SnSiO4 (space group Cmmm), -0.75% biaxial strain in the (010) plane / PBE0@PBE / theoretical E_gap 4.96 eV
CuCoAl2 (space group P4/mmm, no. 123) / DFT-LDA / N(E) within ~0.2 eV of E_F 0.468 states/eV per atom / average Fermi velocity 4.576 10⁵ m/s / VRH shear modulus G 81.36 GPa / VRH Young's modulus 210.4 GPa / C11 245.8 GPa / C12 131.1 GPa
PtPd2RuSi4 (space group Pm, no. 6) / DFT (PBE) / N(E) within ~0.2 eV of E_F 0.397 states/eV per atom
MgSn2CdS4 (space group Cmmm, no. 65), at 6 GPa / PET-OMAD-S (machine-learned potential) / V/N 19.6 Å³ per atom
HfSSe (space group P-6m2) / rVV10 (remark: doubtful) / N(E) within ~0.2 eV of E_F 0.150 states/eV per atom
monoclinic zirconia (space group P21/c, no. 14), -1% uniaxial strain along [001] / MACE-MPA-0 (machine-learned potential) / V/N 12.2 Å³ per atom; vs experiment: unstrained ZrO2 (P21/c): volume = 11.73 Å³/atom (298 K, diffraction)
NbAlN (space group P4/nmm, no. 129) / PET-MAD-S 1.6 (machine-learned potential) / formation energy -0.70 eV/atom
In2Al2PBi3 (space group Pmm2) / PET-MAD-S 1.6 (machine-learned potential) / V/N 31.7 Å³ per atom
FePtNi6 (space group Pmm2, no. 25), +0.5% biaxial strain in the (001) plane / DFT (PBEsol) / theoretical E_gap 0.00 eV
simple cubic antimony, at 0.5 GPa / r2SCAN meta-GGA / C44 13.31 GPa
Sr2GaTaO6 (space group I4/m), +1% biaxial strain in the (001) plane / mBJ (remark: doubtful) / hole effective mass m_h* harmonically averaged over directions 1.691 m_0
RhCo (space group R-3m, no. 166), at 4.5 GPa / DFT (PBE) / theoretical E_gap 0.00 eV
Ga2AlAs3 (space group P3m1, no. 156), -2.25% biaxial strain in the (0001) plane, other dimensions held / RPBE+D3(BJ) / conduction-band effective mass 0.07 m_0
MnBi2Se2Te2 (space group R3m, no. 160), +2% biaxial strain in the (0001) plane, other dimensions held / DFT (PBE) / theoretical E_gap 0.60 eV
TaWSe4 (space group P-6m2, no. 187) / PBE+D3(BJ) (remark: without LO-TO splitting) / highest phonon wavenumber at q = 0 (without LO–TO splitting) 294 cm^-1
K3NbO8 (space group I-42m) / DFT (PBE) / density 2.925 g/cm³ / average nearest-neighbor distance 1.859 Å / a 6.899 Å / cell length c 8.067 Å / K-site bond distance averaged over the first neighbor shell 2.987 Å; vs experiment: a = 6.803 Å (powder X-ray diffraction)